{"formula": "gamma′-Co₄N", "case": "+3% biaxial strain in the (111) plane", "xc": "PBEsol", "net magnetic moment [μB per atom]": 1.25}
{"formula": "ordered PbSi₀.₅Ge₁.₅", "sg": "Imm2", "xc": "LDA", "density of states within about 0.2 eV of the Fermi level [states/eV per atom]": 0.240}
{"formula": "ordered Sn₀.₆Ge₀.₄", "sg": "R3m", "xc": "PET-OMAD-S (machine-learned potential)", "volume [Å³ per atom]": 29.8}
{"formula": "Co₂Ni₃Ag", "sg": "P4/mmm", "case": "-0.75% biaxial strain in the (001) plane", "xc": "MGGAC", "density of states within about 0.2 eV of the Fermi level [states/eV per atom]": 0.849, "spin polarisation near the Fermi level [%]": -68.38, "largest spin moment on one atom [μB]": 2.023}
{"formula": "Au₂AgZn", "sg": "P4/mmm", "xc": "TM", "volume [Å³ per atom]": 16.1}
{"formula": "stannite Cu₂MnSnS₄", "sg": "I4̄2m", "expt.": "ordered moment = 4.28 μB (for Mn, at 2 K, by neutron diffraction, on a single crystal)", "xc": "HSE06", "largest spin moment on one atom [μB]": 4.465}
{"formula": "C₂Br₄S₂", "sg": "P2₁/c", "case": "on the lattice of C2Cl4S2", "xc": "r2SCAN+D3(BJ)", "remark": "without LO-TO splitting", "highest zone-center phonon frequency [cm⁻¹]": 814}
{"formula": "Ca2IrAgC", "sg": "P4/mmm", "xc": "vdW-DF-cx", "remark": "without LO-TO splitting", "highest zone-center phonon frequency [cm⁻¹]": 844}
{"formula": "MoVN", "sg": "P3m1", "xc": "PBEsol+DMFT", "largest lasting moment of a d shell in the paramagnet [μB]": 0.200, "largest instantaneous moment of a d shell [μB]": 1.784, "mass enhancement of the quasiparticles": 1.244}
{"formula": "InGa₂N₂As", "sg": "P3m1", "case": "+3.6% biaxial strain in the (10-10) plane", "xc": "r2SCAN+SOC", "density of states within about 0.2 eV of the Fermi level [states/eV per atom]": 0.094}
{"formula": "InVO₄-III", "case": "+1.5% shear strain between [010] and [001]", "xc": "PBEsol", "lowest optical phonon at the zone centre (negative if imaginary) [cm⁻¹]": 101.7}
{"formula": "ordered Sr₀.₅Ca₀.₅Cl₂", "sg": "Cmmm", "xc": "r2SCAN", "remark": "without LO-TO splitting", "highest zone-center phonon frequency [cm⁻¹]": 244}
{"formula": "BaTa₂O₆", "sg": "P3̄1m", "xc": "PBEsol", "elastic Debye temperature [K]": 310.3}
{"formula": "HfSnPtSe₆", "sg": "R3", "case": "-2.4% biaxial strain in the (0001) plane", "xc": "r2SCAN+rVV10", "energy relative to the unstrained cell [meV/atom]": 11.23, "mean in-plane stress, positive in tension [GPa]": -3.079}
{"formula": "CsLi₂As", "sg": "R3̄m", "xc": "MS2", "volume [Å³ per atom]": 27.2}
{"formula": "Ti₂Mo₂C₃", "sg": "C2/m", "xc": "r2SCAN", "lowest optical phonon at the zone centre (negative if imaginary) [cm⁻¹]": 185.4}
{"formula": "Cu₂CdPbS₂Se₂", "sg": "C2", "case": "+1.2% shear strain between [010] and [100]", "xc": "r2SCAN", "density of states within about 0.2 eV of the Fermi level [states/eV per atom]": 0.219, "energy relative to the unstrained cell [meV/atom]": 0.289, "shear stress [GPa]": 0.327}
{"formula": "ZnSc₂GeN₄", "sg": "I4̄", "xc": "PBEsol", "remark": "doubtful", "hole mass (harmonic mean over directions) [m_e]": 3.198}
{"formula": "Cd₂Zn₃Se₄Te", "sg": "Imm2", "xc": "r2SCAN", "calculated band gap [eV]": 1.04}
{"formula": "ZrTi3Si4", "sg": "Cm", "case": "-2% uniaxial strain along [100]", "xc": "r2SCAN", "volume [Å³ per atom]": 15.4}
{"formula": "Ti2Pt2PbSi", "sg": "P-4m2", "xc": "PBEsol", "elastic Debye temperature [K]": 296.7}
{"formula": "WMoS₃Se", "sg": "P3m1", "xc": "rev-vdW-DF2", "calculated band gap [eV]": 0.72}
{"formula": "ordered Mg₀.₇₅Cd₀.₂₅Se", "sg": "Cm", "xc": "PET-OMAD-S (machine-learned potential)", "transverse speed of sound in a polycrystal [km/s]": 1.754, "elastic Debye temperature [K]": 197.4}
{"formula": "CrPbS₂", "sg": "R3̄m", "xc": "HSE12s", "calculated band gap [eV]": 0.00}
{"formula": "BaI2", "sg": "P-62m", "xc": "HSE06", "calculated smallest direct gap [eV]": 3.976}
{"formula": "BiSbF₆", "sg": "Amm2", "xc": "LDA", "mean electron effective mass [electron masses]": 1.12}
{"formula": "Y3Zr", "sg": "Pmm2", "xc": "r2SCAN", "density of states within about 0.2 eV of the Fermi level [states/eV per atom]": 1.591, "mean Fermi velocity [10⁵ m/s]": 2.299, "Drude plasma energy (mean over directions) [eV]": 3.247, "resistivity times mean free path, ρλ (mean over directions) [10⁻¹⁶ Ω m²]": 14.28}
{"formula": "MgZn₅SSe₅", "sg": "Cm", "xc": "PBEsol", "mean electron effective mass [electron masses]": 0.10}
{"formula": "WNiCu₂", "sg": "P4mm", "xc": "r2SCAN", "remark": "without LO-TO splitting", "highest zone-center phonon frequency [cm⁻¹]": 266}
{"formula": "SrMgPCl", "sg": "P3m1", "xc": "PET-OMAD-S+D3(BJ) (machine-learned potential)", "bulk modulus [GPa]": 49}
{"formula": "Ti₂RuPdGa₂", "sg": "P6̄m2", "case": "at 12 GPa", "xc": "HSEsol", "volume [Å³ per atom]": 13.6}
{"formula": "KAgSnCl₆", "sg": "P312", "xc": "LDA", "elastic constant C33 [GPa]": 17.88, "elastic constant C44 [GPa]": 8.70, "Poisson's ratio (Hill average)": 0.390, "longitudinal speed of sound in a polycrystal [km/s]": 2.892, "transverse speed of sound in a polycrystal [km/s]": 1.230, "elastic Debye temperature [K]": 138.0}